{"formula": "Hf2VW", "sg": "No. 225", "case": "on the lattice of Nb2VW", "xc": "HSE06 hybrid DFT", "mean density of states in a window of roughly ±0.2 eV centred on E_F [states/eV per atom]": 0.771, "spin polarisation in the vicinity of the Fermi level [%]": 12.78, "maximum local spin moment [μB]": 2.480}
{"formula": "Cu2PtIn", "sg": "No. 139", "case": "on the lattice of Rh2PtIn", "xc": "SG4", "mean density of states in a window of roughly ±0.2 eV centred on E_F [states/eV per atom]": 0.358, "⟨v_F⟩ [10⁵ m/s]": 9.727}
{"formula": "TiAg", "sg": "No. 51", "case": "+2.4% biaxial strain in the (010) plane, other dimensions held", "xc": "LDA+SOC", "mean density of states in a window of roughly ±0.2 eV centred on E_F [states/eV per atom]": 1.470, "maximum local spin moment [μB]": 0.441, "magnitude of the largest atomic orbital magnetic moment [μB]": 0.006}
{"formula": "La3SnO", "sg": "No. 221", "case": "+1.6% biaxial strain in the (001) plane", "xc": "GGA-PBEsol", "mean density of states in a window of roughly ±0.2 eV centred on E_F [states/eV per atom]": 1.002, "E_strained − E_unstrained [meV per atom]": 5.997, "mean in-plane stress σ_∥ (positive = tensile) [GPa]": 2.292}
{"formula": "Hf4PdAl", "sg": "No. 97", "xc": "AM05", "mean density of states in a window of roughly ±0.2 eV centred on E_F [states/eV per atom]": 1.020}
{"formula": "NbIrCo", "sg": "No. 194", "case": "+1.2% uniaxial strain along [11-20]", "xc": "MS-PBEl", "mean density of states in a window of roughly ±0.2 eV centred on E_F [states/eV per atom]": 0.741, "E_strained − E_unstrained [meV per atom]": 2.159, "tension-positive uniaxial stress [GPa]": 4.442}
{"formula": "MgSi2", "sg": "No. 166", "case": "on the lattice of MgGe2", "xc": "LDA (VWN)", "mean density of states in a window of roughly ±0.2 eV centred on E_F [states/eV per atom]": 0.294, "⟨v_F⟩ [10⁵ m/s]": 7.332}
{"formula": "TaNbMo", "sg": "No. 74", "case": "on the lattice of ZrNbMo", "xc": "r2SCAN+SOC", "mean density of states in a window of roughly ±0.2 eV centred on E_F [states/eV per atom]": 0.471}
{"formula": "In3AlNSb3", "sg": "Amm2", "xc": "HSE06 hybrid DFT", "mean density of states in a window of roughly ±0.2 eV centred on E_F [states/eV per atom]": 0.151}
{"formula": "Sn4PbGeSi2", "sg": "No. 8", "case": "-1.5% biaxial strain in the (001) plane", "xc": "HSEsol", "mean density of states in a window of roughly ±0.2 eV centred on E_F [states/eV per atom]": 0.037, "E_strained − E_unstrained [meV per atom]": 4.128, "mean in-plane stress σ_∥ (positive = tensile) [GPa]": -1.585}
{"formula": "CoNi2Ga", "sg": "P4/mmm", "xc": "PBEsol+SOC", "mean density of states in a window of roughly ±0.2 eV centred on E_F [states/eV per atom]": 1.195, "maximum local spin moment [μB]": 1.323, "magnitude of the largest atomic orbital magnetic moment [μB]": 0.103}
{"formula": "CaRu2GeAs", "sg": "No. 107", "case": "-0.5% biaxial strain in the (100) plane", "xc": "optB88-vdW", "mean density of states in a window of roughly ±0.2 eV centred on E_F [states/eV per atom]": 0.565, "E_strained − E_unstrained [meV per atom]": 0.509, "mean in-plane stress σ_∥ (positive = tensile) [GPa]": -0.911}
{"formula": "Mg3Sc4Ru", "sg": "P4/mmm", "xc": "DFT-LDA", "mean density of states in a window of roughly ±0.2 eV centred on E_F [states/eV per atom]": 0.864}
{"formula": "Pd4InGaAl4", "sg": "No. 12", "case": "-3% uniaxial strain along [001], other dimensions held", "xc": "GGA-PBEsol", "mean density of states in a window of roughly ±0.2 eV centred on E_F [states/eV per atom]": 0.249, "E_strained − E_unstrained [meV per atom]": 10.19, "tension-positive uniaxial stress [GPa]": -6.863}
{"formula": "Ti2Se", "sg": "P63/mmc", "case": "on the lattice of Hf2Se", "xc": "r2SCAN meta-GGA", "mean density of states in a window of roughly ±0.2 eV centred on E_F [states/eV per atom]": 0.891}
{"formula": "Cu2Al3", "sg": "No. 164", "case": "+3.6% shear strain between [11-20] and [0001]", "xc": "GGA-PBEsol", "mean density of states in a window of roughly ±0.2 eV centred on E_F [states/eV per atom]": 0.260, "E_strained − E_unstrained [meV per atom]": 3.166, "tangential stress [GPa]": 1.769}
{"formula": "hexagonal Ni3Sn", "case": "-2.4% uniaxial strain along [1-100]", "xc": "vdW-DF-cx", "mean density of states in a window of roughly ±0.2 eV centred on E_F [states/eV per atom]": 0.585}
{"formula": "rock-salt CdO", "xc": "GGA-PBEsol", "mean density of states in a window of roughly ±0.2 eV centred on E_F [states/eV per atom]": 0.250, "⟨v_F⟩ [10⁵ m/s]": 2.271, "total energy per atom referenced to the zinc-blende (B3) structure [meV per atom]": -66.84}
{"formula": "NbCo2B4", "sg": "No. 71", "xc": "optB88-vdW", "mean density of states in a window of roughly ±0.2 eV centred on E_F [states/eV per atom]": 0.308}
{"formula": "NbN", "sg": "No. 8", "case": "on the lattice of WN", "xc": "GGA-PBEsol", "mean density of states in a window of roughly ±0.2 eV centred on E_F [states/eV per atom]": 0.292, "⟨v_F⟩ [10⁵ m/s]": 3.283, "orientationally averaged unscreened plasma frequency [eV]": 2.845, "⟨ρλ⟩ (orientational average) [10⁻¹⁶ Ω m²]": 24.25, "lab value": "NbN (Fm-3m): plasma energy 9.15 eV (film, Drude-Lorentz fit to a published dielectric function)"}
{"formula": "Pd4Mo", "sg": "R-3m", "xc": "r2SCAN meta-GGA", "mean density of states in a window of roughly ±0.2 eV centred on E_F [states/eV per atom]": 0.693, "orientationally averaged unscreened plasma frequency [eV]": 3.962, "intraband plasma energy for polarisation parallel to the basal plane [eV]": 4.138, "ħω_p,c [eV]": 3.583, "⟨ρλ⟩ (orientational average) [10⁻¹⁶ Ω m²]": 13.21, "bulk resistivity × MFP, basal plane [10⁻¹⁶ Ω m²]": 12.09}
{"formula": "InBSb2", "sg": "No. 115", "xc": "GGA-PBEsol", "mean density of states in a window of roughly ±0.2 eV centred on E_F [states/eV per atom]": 0.146, "G_Hill [GPa]": 24.41, "E_VRH [GPa]": 64.84, "C11 [GPa]": 88.81, "C12 [GPa]": 52.00, "C13 [GPa]": 46.52}
{"formula": "ordered RuGe0.5Sn0.5", "sg": "No. 123", "xc": "DFT-LDA", "mean density of states in a window of roughly ±0.2 eV centred on E_F [states/eV per atom]": 0.224, "⟨v_F⟩ [10⁵ m/s]": 6.078}
{"formula": "CaCu4Tl", "sg": "No. 216", "xc": "rSCAN", "mean density of states in a window of roughly ±0.2 eV centred on E_F [states/eV per atom]": 0.452}
{"formula": "Ag5Al", "sg": "No. 123", "case": "-1.5% uniaxial strain along [100]", "xc": "HSE06 hybrid DFT", "mean density of states in a window of roughly ±0.2 eV centred on E_F [states/eV per atom]": 0.243, "E_strained − E_unstrained [meV per atom]": 1.594, "tension-positive uniaxial stress [GPa]": -1.982}
{"formula": "MoCu4Al", "sg": "No. 65", "xc": "r2SCAN meta-GGA", "mean density of states in a window of roughly ±0.2 eV centred on E_F [states/eV per atom]": 0.481, "orientationally averaged unscreened plasma frequency [eV]": 4.206, "⟨ρλ⟩ (orientational average) [10⁻¹⁶ Ω m²]": 12.54}
{"formula": "Hf2VMo2", "sg": "No. 166", "xc": "DFT-LDA", "mean density of states in a window of roughly ±0.2 eV centred on E_F [states/eV per atom]": 1.121}
{"formula": "ordered NbGa0.5Al1.5", "sg": "No. 166", "case": "at 3 GPa", "xc": "GGA-PBEsol", "mean density of states in a window of roughly ±0.2 eV centred on E_F [states/eV per atom]": 0.556}
{"formula": "Sc2Te", "sg": "I4/mmm", "xc": "WC", "mean density of states in a window of roughly ±0.2 eV centred on E_F [states/eV per atom]": 0.978}
{"formula": "Zr3W2", "sg": "No. 139", "xc": "revTPSS", "mean density of states in a window of roughly ±0.2 eV centred on E_F [states/eV per atom]": 1.483}
{"formula": "Ba2NiGe", "sg": "R3m", "case": "on the lattice of Ba2PdGe", "xc": "HSE12", "mean density of states in a window of roughly ±0.2 eV centred on E_F [states/eV per atom]": 0.396, "⟨v_F⟩ [10⁵ m/s]": 3.927}
{"formula": "Y2CuAu", "sg": "No. 225", "xc": "vdW-DF-C09", "mean density of states in a window of roughly ±0.2 eV centred on E_F [states/eV per atom]": 0.555, "⟨v_F⟩ [10⁵ m/s]": 4.370}